Computed values

crystal  space group  system  functional  mean atomic volume [Å3/atom]  measured
La4AuTe3  Cmmm  -  r²SCAN+rVV10  33.0  -
Bi₆NbO₁₂  R3̄  -  r2SCAN  15.3  -
CaCo₄(TeO₃)₄Cl₂  C2/c  -  r²SCAN+U+rVV10  15.5  volume = 15.96 Å³/atom (296 K, diffraction)
Ga₈Bi₇Sb  F4̄3m  -  r²SCAN+rVV10  31.1  -
rhombohedral aluminum carbide  -  -  r²SCAN+rVV10  11.4  volume = 11.42 Å³/atom (diffraction)
InSbSe₂  R3̄m  -  r²SCAN+rVV10  26.6  -
Ca₃SbP  Pm3̄m  -  r²SCAN+rVV10  30.7  -
Sc3S2  R-3m  no spin  r2SCAN  19.6  -
CaFe2O4-type NaTi₂O₄  -  -  r2SCAN  10.4  volume = 10.51 Å³/atom (diffraction)
Sr3SiS4  Pmmm  -  r2SCAN  25.6  -
SiTe  R3m  -  r²SCAN+rVV10  24.7  -
Ru₂VIn  Fm3̄m  -  r2SCAN  14.8  -
BaThN2  R-3m  -  r2SCAN  19.9  -
HfNb₂B₄  Immm  -  r2SCAN  10.8  -
magnesium hexafluorotitanate  R3̄  -  SCAN  12.9  -
Ti8AlC4  P63/mmc  -  r2SCAN  13.4  -
AgCoF₅  C2/c  -  r²SCAN+U  13.7  volume = 13.41 Å³/atom (293 K, diffraction)
Rb2CrF6  I4/mmm  -  r2SCAN  17.0  Rb2CrF6 (Fm-3m): volume = 17.20 Å³/atom (diffraction)
EuSnI4  P21  -  r2SCAN  42.3  -
magnesium stannide  P6̄2m  -  r2SCAN  23.7  Mg2Sn (Fm-3m): volume = 25.73 Å³/atom (diffraction)
PrCoSi  P4/nmm  -  r2SCAN  19.5  -
bixbyite-type ferric oxide  -  -  r2SCAN  10.3  Fe2O3 (R-3c): volume = 10.06 Å³/atom (diffraction)
LaCoNiAs2  P4/nmm  -  r2SCAN  16.8  -
PdCr₂O₆  Pnnm  -  r2SCAN  10.2  -